DFT results

## BaNH (barium imide) in Pnma, no. 62
r2SCAN+rVV10 results
volume: 17 Å³/atom

## ZrGeTe in P4/nmm, no. 129
DFT-r2SCAN results
volume: 24 Å³/atom
experimental value: volume 21.42 Å³/atom (diffraction)

## Ce4H(NH2)3N4 in Cm
DFT-r2SCAN results
volume: 11 Å³/atom

## Sr2OsIr3 in R-3m
DFT-r2SCAN results
volume: 19 Å³/atom